DFT (r2SCAN) predicts that Fe3N [P6322] has a DOS within ~0.4 eV of EF of 0.683 states/eV per atom, a spin polarization near the Fermi level of -30.61 % and a maximum site-projected spin moment of 2.515 Bohr magnetons. As measured, Fe3N (P6322) has an ordered moment of 2 μB (powder, for Fe, SQUID magnetometry).

DFT-PBE gives the neutral Se vacancy in B1 CdSe (32-atom cell) (remark: doubtful) a DOS within ~0.4 eV of EF of 0.119 states/eV per atom.

r2SCAN+D3(BJ)-ATM gives a neutral Ti-on-Mo antisite in HfTiMo2Si4 [C2/m] (32-atom cell) a DOS within ~0.4 eV of EF of 0.380 states/eV per atom.

rev-vdW-DF2 predicts that PtNiTe2 [R3m] (under +1.5% of biaxial strain in the (0001) plane) has a DOS within ~0.4 eV of EF of 0.532 states/eV per atom.

DFT-PBE gives WTaS3Se [P3m1] a DOS within ~0.4 eV of EF of 0.357 states/eV per atom.

DFT-PBE gives Sb incorporated on the Ta sublattice (site 2 of 3) in TaVN2 [P-6] (16.7% Sb) a DOS within ~0.4 eV of EF of 0.261 states/eV per atom.

DFT-PBE gives O incorporated on the N sublattice (next to 2 Hf and 4 Ti) in ordered Hf0.25Ti0.75N [C2/m] (25% O) a DOS within ~0.4 eV of EF of 0.395 states/eV per atom.

DFT (r2SCAN) predicts that Mn incorporated on the Co sublattice in CoPtSi2 [Pmc21] (1 in 8) has a DOS within ~0.4 eV of EF of 0.252 states/eV per atom, a spin polarization near the Fermi level of -12.57 %, a net μ_spin per cell of 1.302 Bohr magnetons and a maximum site-projected spin moment of 1.590 Bohr magnetons.

revPBE gives Au substituting for Ag in Ag [Fm-3m] (1 in 27) (remark: doubtful: the k-mesh, or the interpolation on it, may be too coarse) a DOS within ~0.4 eV of EF of 0.302 states/eV per atom.

PBE+D3(BJ) predicts that a neutral S-on-Sn antisite in HfSnTe3S [Pm] (24-atom cell) (remark: doubtful: the average over energy may be far from the value at the Fermi level itself, and can even change the other way) has a DOS within ~0.4 eV of EF of 0.301 states/eV per atom.

r2SCAN+rVV10+SOC predicts that Hf2SSe2Te [P3m1] (remark: doubtful) has a DOS within ~0.4 eV of EF of 0.128 states/eV per atom.

DFT-PBE predicts that S incorporated on the Sb sublattice in InGaAsSb [R3m] (1 in 7) has a DOS within ~0.4 eV of EF of 0.123 states/eV per atom.